Simulation summary

Within GGA-PBEsol, the (001) surface of rock-salt LuBi (Fm-3m) (12.3 Å film) is found to have a mean nearest-neighbour (NN) spacing of 3.033 Å, an extent of the slab's atomic coordinates along the surface normal of 9.605 Å and a closest atom–atom distance of 2.984 Å.

Within PBE+D3(BJ), a nanosheet of beta-GaS (P63/mmc) (1L) is found to have a formation energy per atom of -0.67 eV per atom.

A neutral Al vacancy (VAl) in ordered Ga0.25Al0.75N (P-43m) (supercell of 32 atoms) was studied in GGA-PBE, where its theoretical maximum gap around the Fermi energy equals 2.495 eV and its theoretical E_LUMO − E_HOMO equals 0.521 eV. As measured, Ga0.25Al0.75N (alloy, P63mc) has a band gap of 5.2 eV (film, doped, 295 K, photoluminescence).

A neutral Ca vacancy (VCa) in CaPt3O4 (Pm-3n) (supercell of 32 atoms) was studied in GGA-PBEsol, where its density of electronic states g(E) within roughly 0.4 eV on either side of the Fermi level equals 0.230 states/eV per atom.

LiRh (P-6m2) was studied in GGA-PBEsol (remark: doubtful), where its density of electronic states g(E) within roughly 0.4 eV on either side of the Fermi level equals 0.665 states/eV per atom.

Within GGA-PBEsol, a (11-20)-oriented surface of ScCu2GaO4 (P-3m1) (7.7 Å thin film) is found to have a theoretical energy band gap of 0.93 eV.

zinc-blende AlAs was studied in PET-OMAD-S+D3(BJ) (machine-learned potential), where its mean atomic volume equals 22.2 Å³ per atom. Experiment gives it a volume of 22.67 Å³/atom (diffraction).

Within GGA-PBE, BaGeF6 (R-3m) is found to have a theoretical energy band gap of 5.54 eV.

NbWMoReS8 (Pmm2) was studied in rev-vdW-DF2, where its mean atomic volume equals 17.8 Å³ per atom.

Be3Ga (P-6m2) was studied in GGA-PBEsol, where its cell parameter along the c axis equals 8.447 Å.

Ga7P4Sb3 (R3) was studied in r2SCAN+SOC, where its θ_D from elastic constants equals 352.6 K.

Within WC, WGeSi (I4mm) is found to have a density of electronic states g(E) within roughly 0.2 eV on either side of the Fermi level of 0.181 states/eV per atom and a mean carrier speed at the Fermi energy of 4.749 10⁵ m/s.